AlInGa4Sb6 (Cm) | r2SCANh | computed band gap Eg: 0.74 eV
orthorhombic Ni2Ge, (010) surface plane, 3.8 Å film | r²SCAN | computed band gap Eg: 0.00 eV
rock-salt YN (Fm-3m), (001) surface plane, 12.1 Å film | LDA | computed band gap Eg: 0.15 eV; vs lab value: bulk YN (Fm-3m): band gap 1.5 eV
Li8HfO6 (R-3) | HSE06 | computed band gap Eg: 7.19 eV
delafossite CuInO2 (R-3m), (11-20) surface plane, 10.1 Å film | HSE06 | computed band gap Eg: 1.40 eV
zinc-blende SiGe, (110) surface plane, 7.9 Å film, hydrogen-capped | HSEsol | computed band gap Eg: 1.83 eV; vs lab value: Si0.5Ge0.5 (alloy, amorphous): optical gap 1.43 eV (film, hydrogenated a-Si,Ge:H, about 50 at.% Ge, magnetron sputtered, Tauc plot)
InI (Cmcm), two-dimensional crystal, 2 layers | PBE0@PBE | computed band gap Eg: 2.87 eV
Ga3PAsSb (Cm), (010) surface plane, 4.1 Å film | PBE0@PBE | computed band gap Eg: 2.85 eV
Ag2PdO2 (Immm) | HSE06 | computed band gap Eg: 1.14 eV
ZnCdNi4O8 (F-43m) | HSE06 | computed band gap Eg: 0.00 eV
w-BN, (10-10) surface plane, 4.4 Å film | PBEsol | computed band gap Eg: 4.59 eV; vs lab value: bulk BN (hexagonal, P63/mmc): band gap 5.97 eV (single crystal)
In3GaSe3S (Pm), two-dimensional crystal, 2 layers | HSE06@PBE | computed band gap Eg: 1.74 eV
2H-WSSe | PBE | computed band gap Eg: 0.93 eV; vs lab value: WSSe (P3m1): optical gap 1.9 eV (film, 1 layer, 0 K, photoluminescence)
NaMnSb (P4/nmm), (100) surface plane, 10.8 Å film | PBEsol (remark: not the ground state) | computed band gap Eg: 0.00 eV
Sn2GeSeTe2 (P3m1), (11-20) surface, 4.3 Å film | HSE06@PBE | computed band gap Eg: 1.22 eV
TlInBi2 (Pmma) | revPBE | computed band gap Eg: 0.00 eV
CoCu (P-6m2) | RPBE | computed band gap Eg: 0.00 eV
WCoCuAl (P4mm), (110) surface plane, 5.9 Å film | LDA | computed band gap Eg: 0.00 eV
In2AlGaSb4 (P-42m) | RPBE | computed band gap Eg: 0.21 eV
PbSnSeTe (R3m), (11-20) surface plane, 8.8 Å film | PBEsol | computed band gap Eg: 0.71 eV
Nb2CrFe (P4/mmm) | PBE | computed band gap Eg: 0.00 eV
AlTaO4 (Pbcn) | r²SCAN | computed band gap Eg: 3.91 eV
Na4SnS4 (P-421c) | HSE06@PBE | computed band gap Eg: 3.15 eV; vs lab value: Na4SnS4 (tetragonal, second modification): band gap 3.25 eV
InGaN2 (Pmn21) | revPBE | computed band gap Eg: 0.26 eV; vs lab value: In0.5Ga0.5N (alloy, wurtzite, P63mc): band gap 1.75 eV (film, 295 K, optical absorption)